{"compound": "CuUF6", "space_group": "R-3", "system": "(2-1-16) surface", "method": "r²SCAN+rVV10", "γ_surf [J/m2]": 0.36}
{"compound": "As4Ga2SiZn(110) slab", "space_group": "I-42m", "method": "band alignment in G0W0 (on r²SCAN's bands)", "E_vac − E_VBM at the G0W0 level [eV]": 5.86, "G0W0 electron affinity [eV]": 3.97}
{"compound": "BaGd2Se6", "space_group": "Immm", "method": "r2SCAN", "enthalpy of formation [eV/atom]": -1.72}
{"compound": "CuGe24P6PtSi32", "space_group": "P1", "method": "HSE06", "theoretical band gap [eV]": 0.30}
{"compound": "Gd2Ni7(0001) slab", "space_group": "R-3m", "method": "RPBE", "O adsorption energy (RPBE) [eV]": -1.329}
{"compound": "barium tetratitanate (BaTi4O9)", "space_group": "Pmmn", "method": "r2SCAN", "bulk modulus K [GPa]": 154}
{"compound": "FeSi2Ta", "space_group": "Pbam", "method": "r2SCAN", "net magnetic moment μ [Bohr magnetons per atom]": 0.00}
{"compound": "Y8MnSc18N27", "space_group": "C2/m", "system": "(111) surface", "method": "r2SCAN", "γ_surf [J/m2]": 1.81}
{"compound": "tribarium silicate (Ba3SiO5)", "space_group": "I4/mcm", "method": "a search for hops corrected in HSE06 (with a learned potential, which alone relaxed some or all structures)", "remark": "here with no correction for the supercell's size", "Em (Cu_i, lowest-barrier path, HSE06) [eV]": 0.853}
{"compound": "Cl6K4Mg", "space_group": "R-3c", "method": "HSE06", "theoretical band gap [eV]": 6.38}
{"compound": "As3Ni2Ti4", "space_group": "Amm2", "method": "r2SCAN", "net magnetic moment μ [Bohr magnetons per atom]": 0.00}
{"compound": "HfPbS3", "space_group": "Pnma", "observed": "volume 23.40 Å³/atom (diffraction)", "method": "r²SCAN+rVV10", "volume [Å³/atom]": 23.5}